DFT results

Formula & Symmetry & System & measured & Functional & Remark & Result \\
\hline
Zr$_{3}$AlC$_{2}$ MAX phase & - & substitutional Mn impurity at the Zr site (6-fold site), 1 of 18 replaced & - & SevenNet-l3i5 (machine-learned potential) & - & substitution energy 3.84 eV \\
In$_{4}$N$_{3}$As & P3m1, no. 156 & neutral In vacancy (site 2 of 4), 32-atom supercell, elemental reference states & - & optB88-vdW & doubtful: it includes the strain energy of another functional's geometry & defect formation energy 3.05 eV \\
ZrIrIn$_{5}$ & P4/mmm, no. 123 & neutral Zr interstitial, 28-atom host supercell & - & r2SCAN+SOC & - & mean density of states in a window of roughly ±0.4 eV centred on E$_{F}$ 0.428 states/eV per atom \\
Ba$_{2}$Sr$_{2}$Ga$_{12}$AlIn$_{3}$ & I4mm, no. 107 & - & - & PBEsol & - & formation energy per atom -0.40 eV/atom \\
Sr$_{2}$Zn$_{7}$Al & C222, no. 21 & substitutional Na impurity at the Sr site, 1 of 6 replaced & - & PBEsol & - & lattice parameter along the a axis 5.976 Å; b lattice parameter 6.039 Å; c 10.76 Å; average distance from the impurity site to the 16 nearest atoms 3.329 Å; relative change in volume per atom -1.015 % \\
La$_{8}$AgCu$_{2}$ (110) surface & C2/m, no. 12 & 14.8-Å-thick slab & - & r2SCAN+SOC & - & mean density of states in a window of roughly ±0.2 eV centred on E$_{F}$ 1.105 states/eV per atom \\
BeAg2SnTeS3 & P1 & - & - & HSE06 & - & average nearest-neighbor distance for tellurium atoms 2.475 Å \\
Cs$_{2}$NiH$_{4}$ (100) surface & I4/mmm, no. 139 & 9.1-Å-thick slab & - & HSE06 & - & computed band-gap energy 2.57 eV \\
LiFeAl$_{2}$O$_{6}$ & C2/m, no. 12 & substitutional Co impurity at the Fe site, 1 of 5 replaced & - & r2SCAN & not the ground state; doubtful: the cell isn't fully relaxed & computed widest gap in the density of states around E$_{F}$ 0.616 eV; computed HOMO-LUMO gap 0.315 eV \\
orthorhombic Bi$_{2}$Se$_{3}$ & - & - & volume 28.11 Å³/atom (diffraction) & r2SCAN & - & cell volume per atom 29.7 Å³/atom \\
Sr4PSbI2 & P2/m & - & - & SCAN & doubtful: it includes the strain energy of another functional's geometry & formation energy per atom -1.64 eV/atom \\
Rb$_{2}$NiBi$_{2}$ & Cmcm, no. 63 & - & - & r2SCAN & - & mass density 5.958 g/cm³; average nearest-neighbor distance 2.991 Å; lattice parameter along the a axis 7.611 Å; b lattice parameter 14.67 Å; c 6.467 Å; mean separation ⟨d⟩ between rubidium and its 2 closest neighbors 3.558 Å \\
Ba$_{5}$As$_{2}$ & P-1, no. 2 & - & - & HSE06 & - & mean density of states in a window of roughly ±0.4 eV centred on E$_{F}$ 0.726 states/eV per atom \\
Ti$_{3}$GaCN & P-3m1, no. 164 & neutral Ti vacancy (next to 6 N), 48-atom host supercell & - & PBEsol+DMFT & - & largest screened d-shell local moment in the paramagnetic phase 0.113 μB; maximum instantaneous local moment of a d shell 1.537 μB \\
HfO$_{2}$ & Pca2$_{1}$, no. 29 & - & HfO2 (monoclinic, P21/c): band gap 5.7 eV & vdW-DF-C09 & - & computed widest gap in the density of states around E$_{F}$ 4.249 eV; computed HOMO-LUMO gap 4.249 eV \\
HfS2Cl2 & C2/m & sheet, 2 layers & - & rev-vdW-DF2 & - & ionisation energy 6.26 eV \\
ZrNbTe$_{4}$ & C2/m, no. 12 & - & - & SG4 & - & mean density of states in a window of roughly ±0.4 eV centred on E$_{F}$ 0.577 states/eV per atom \\
zinc-blende SiC & - & substitutional Te impurity at the Si site, 1 of 16 replaced & - & r2SCAN & - & lattice parameter along the a axis 4.395 Å; average distance from the impurity site to the 4 nearest atoms 2.088 Å; relative change in volume per atom 2.718 % \\
Ga$_{8}$PAs$_{7}$ & I-42m, no. 121 & substitutional Pb impurity at the Ga site (next to 3 As and 1 P), 1 of 16 replaced & - & r2SCAN+rVV10 & doubtful & substitution energy 2.05 eV \\
Mg2Ag2In & - & (100) film, about 8 Å thick (on the ordered crystal's own axes), with Hg for the outermost Ag & - & PBEsol & - & average nearest-neighbor distance 2.843 Å; z$_{max}$ − z$_{min}$ of the atomic positions 6.539 Å; first-neighbor distance from a substitutional site to the film's host atoms 2.958 Å \\
KCuH$_{2}$ (110) surface & C2/m, no. 12 & 12.5-Å-thick slab & - & HISS & - & computed band-gap energy 2.98 eV \\
TaPt2S2Se4 & Cm & neutral Pt vacancy (next to 1 S and 5 Se), 27-atom cell, from the pure elements & - & LDA & doubtful: it includes the strain energy of another functional's geometry & defect formation energy 2.05 eV \\
ReSTe & I-4m2, no. 119 & substitutional Pt impurity at the Re site, 1 of 8 replaced & - & HSE06 & doubtful: it includes the strain energy of another functional's geometry & substitution energy 1.36 eV \\
NbMoN (100) surface & P4/nmm, no. 129 & 6.1-Å-thick slab & - & HSE06 & - & computed band-gap energy 0.00 eV \\
ScCu$_{2}$Al$_{3}$ & P6/mmm, no. 191 & - & - & r2SCAN+SOC & doubtful: it includes the strain energy of another functional's geometry & formation energy per atom -0.39 eV/atom \\
Mg$_{4}$La$_{2}$AuAg (110) surface & Amm2, no. 38 & 4.0-Å-thick slab & - & HSE06 & doubtful & mean density of states in a window of roughly ±0.2 eV centred on E$_{F}$ 0.682 states/eV per atom \\
CdIn$_{5}$Al$_{2}$Sb$_{8}$ & I-4, no. 82 & widely separated impurity pair & - & PBEsol & doubtful & pairwise interaction energy ΔE$_{int}$ (positive = repulsive) 0.123 eV \\
TiS$_{3}$ & P2$_{1}$/m, no. 11 & substitutional Co impurity at the Ti site, 1 of 8 replaced & - & LDA & doubtful: it includes the strain energy of another functional's geometry & substitution energy 4.56 eV \\
LaAl$_{2}$Si$_{2}$ & I4/mmm, no. 139 & neutral La vacancy, 45-atom host supercell & - & LDA & - & mean density of states in a window of roughly ±0.4 eV centred on E$_{F}$ 0.451 states/eV per atom \\
InSb$_{3}$S$_{6}$ & Cmc2$_{1}$, no. 36 & - & - & PET-OMat-S+D3(BJ) (machine-learned potential) & - & cell volume per atom 24.2 Å³/atom \\
ZrPtSSe$_{3}$ & Cm, no. 8 & - & - & LDA & doubtful: the gap is so narrow that the bands may be inverted & direction-averaged hole mass m$_{h}$ (harmonic mean) 0.418 m0 \\
Co$_{3}$Ga$_{2}$SnGe & C2/c, no. 15 & - & - & HSE06 & - & magnetic moment per atom 0.37 Bohr magnetons per atom \\